Calculated properties

1. GaSn<sub>2</sub>Ti<sub>3</sub>Zr<sub>3</sub> (P-62m, hexagonal): r2SCAN+SOC mean atomic volume 20.1 Å3/atom
2. MgZrCo2 (Fm-3m), +3% biaxial strain in the (110) plane: PET-OMat-S (machine-learned potential) mean atomic volume 15.2 Å3/atom
3. iron monoboride (Cmcm, orthorhombic), +0.5% uniaxial strain along [010]: DFT-PBEsol mean atomic volume 7.8 Å3/atom [experiment: unstrained FeB (Pnma): volume 8.23 Å³/atom (300 K, diffraction)]
4. CoNiSi4 (Pmmn), +1.5% biaxial strain in the (100) plane: DFT-PBEsol mean atomic volume 12.9 Å3/atom
5. CoGaRuV (P4mm, tetragonal): DFT-PBEsol mean atomic volume 12.4 Å3/atom
6. CuMo<sub>5</sub> (C2/m, monoclinic): MACE-MPA-0 (machine-learned potential) mean atomic volume 15.5 Å3/atom
7. Co<sub>2</sub>Nb<sub>2</sub>TiW (I4mm, tetragonal), +3% biaxial strain in the (001) plane: DFT-PBEsol mean atomic volume 14.9 Å3/atom
8. InGa5B2P8 (R3m), +0.8% uniaxial strain along [0001]: DFT-r2SCAN mean atomic volume 18.8 Å3/atom